First-principles data

Within HSE06, Li1 S1 Sb1 Se1 (Cc) is found to have a calculated band gap of 0.98 eV. Within r2SCAN+rVV10, F6 Hf1 V1 (Fm-3m) is found to have a magnetic moment of 0.00 μB/atom. Within r²SCAN, Ge1 Si1 (R-3m) is found to have a calculated band gap of 0.63 eV. As measured, Si0.5Ge0.5 (alloy, amorphous) has an optical gap of 1.43 eV (film, hydrogenated a-Si,Ge:H, about 50 at.% Ge, magnetron sputtered, Tauc plot). Within LDA, half-Heusler ThNiSn (compare: elements) is found to have a V0 (LDA) of 22.34 Å3/atom and an E_form calculated within the LDA of -0.699 eV/atom. When it is measured, the volume is 23.31 Å³/atom (diffraction). Within HSE06, Au1 I2 Li1 (P-42m) is found to have a calculated Eg^dir of 2.56 eV. Within the RPA on formation and cohesion (on PBEsol's orbitals), CaBi2 (Cmcm) is found to have an energy of formation from the elements within the RPA of -0.57 eV/atom and a cohesive energy in the random-phase approximation of 2.75 eV/atom. Ca2 Cu1 Ni6 (R-3m) was studied in PBE, where its magnetic moment equals 0.16 μB/atom. Cu4 Fe1 Li1 O8 (F-43m) was studied in r²SCAN, where its ρ equals 5.35 g cm⁻³, its formation energy ΔEcp relative to the most competing phases equals 4 meV per atom and its energy of cohesion equals 4.18 eV/atom. Within r²SCAN, Ba2 Ge1 O6 Th1 (Fm-3m) is found to have an enthalpy of formation of -3.03 eV/atom. Within r²SCAN, Fe1 Li1 S2 (Cm) is found to have an atomic volume of 19.8 Å3/atom. Within r2SCAN+U, CaV2Cl6 (P-31m) is found to have an atomic volume of 23.5 Å3/atom. Within PBE, Na1 O3 Tc1 (Pnma) is found to have an enthalpy of formation of -1.60 eV/atom. Within r2SCAN+rVV10, As3 Cs2 Mo3 (P-6m2) is found to have an atomic volume of 27.8 Å3/atom. Au3 In1 Na2 (Pmna) was studied in r²SCAN, where its enthalpy of formation equals -0.39 eV/atom. F5 Mn1 Rb1 (P4/mmm) was studied in r2SCAN+U, where its enthalpy of formation equals -2.74 eV/atom. Within r2SCAN+rVV10, As1 Li1 Mn1 (Pnma) is found to have an enthalpy of formation of -0.67 eV/atom. Within r²SCAN, H1 Li1 Mn2 S2 (I-4m2) is found to have an atomic volume of 16.3 Å3/atom. cubic RuTe2 was studied in PBE, where its magnetic moment equals 0.00 μB/atom. K1 Se2 V1 (R-3m) was studied in r²SCAN, where its ρ equals 4.30 g cm⁻³, its formation energy ΔEcp relative to the most competing phases equals 32 meV per atom and its energy of cohesion equals 3.81 eV/atom. Ba2 Co1 La2 O12 Te2 (R-3) was studied in r2SCAN+U, where its ρ equals 6.71 g cm⁻³ and its formation energy ΔEcp relative to the most competing phases equals -6 meV per atom. CuBS2 (I-42d) was studied in evGW0 from PBE, where its smallest direct gap from eigenvalue self-consistent GW0 equals 2.68 eV. When it is measured, the band gap is 3.61 eV (powder, UV-Vis diffuse reflectance). Hf1 Nb1 Te1 (P4/nmm) was studied in r2SCAN+D4, where its ρ equals 9.44 g cm⁻³ and its D(EF) equals 0.718 per eV per atom. Within PBE, Ga2 Pt3 Zr2 (P63/mmc) is found to have a modulus of rigidity of 54.6 GPa and a Young modulus of 147 GPa. Within r2SCAN+U, Cs2 F6 Mg1 Mn1 (R3m) is found to have a ρ of 4.59 g cm⁻³ and a formation energy ΔEcp relative to the most competing phases of -1 meV per atom.